Task: estimate the DFT-r2SCAN result for ZnBeO2 (Pna21).
Answer: atomic volume 9.0 Å3/atom

Q: What does DFT-r2SCAN give for Mg₂₄Pt₁₆Zn₉ (R3m)?
A: The heat of formation is -0.69 eV per atom.

Q: What does DFT-r2SCAN give for the (100) surface of Ac3SnS2 (Pmma)?
A: The E_vac − E_F is 2.68 eV.

Task: estimate the r2SCAN+rVV10 result for NaSnP (R3̄m).
Answer: D_calc 4.05 g cm⁻³, E_compound − E_competing phases 128 meV atom⁻¹ and cohesive energy 2.98 eV per atom

Q: What does DFT-HSE06 give for Na₂Mo₄O₁₃ (P1̄)?
A: The computed E_g^dir is 3.80 eV.

Q: What does r2SCAN+rVV10 give for Be₅Sb₂Te₄ (C222₁)?
A: The atomic volume is 23.9 Å3/atom.

Q: What does DFT-r2SCAN give for NaBiCd₄O₄(BO₃)₂ (Pnma)?
A: The D_calc is 6.37 g cm⁻³, the E_compound − E_competing phases is 6 meV atom⁻¹ and the cohesive energy is 4.36 eV per atom.

Q: What does revTPSS give for tetragonal Fe2B (I4/mcm)?
A: The atomic volume is 8.7 Å3/atom.
As measured, it has a volume of 9.24 Å³/atom (diffraction).

Q: What does r2SCAN+rVV10 give for Cs₂CaMgCl₆ (Fm3̄m)?
A: The D_calc is 3.22 g cm⁻³, the E_compound − E_competing phases is -2 meV atom⁻¹ and the cohesive energy is 3.87 eV per atom.

Task: estimate the DFT-r2SCAN result for Ru₃Ga (C2/m).
Answer: atomic volume 13.6 Å3/atom

Q: What does DFT-r2SCAN give for Ba₂Y₂O₅ (Pnma)?
A: The magnetic moment is 0.00 μB/atom.

Q: What does DFT-HSE06 give for SnGeF4 (P21)?
A: The computed E_gap is 4.69 eV.

Q: What does DFT-r2SCAN give for NdAgOS (P4/nmm)?
A: The heat of formation is -2.13 eV per atom.

Q: What does DFT-r2SCAN give for the (110) surface of Hf3O3N2 (Cmc21)?
A: The E_vac − E_VBM is 5.53 eV.

Task: estimate the DFT-r2SCAN result for bismuth tungstate (Bi₂WO₆) (Aea2).
Answer: magnetic moment 0.00 μB/atom

Task: estimate the DFT-HSE06 result for α-gadolinium sesquisulfide.
Answer: heat of formation -2.28 eV per atom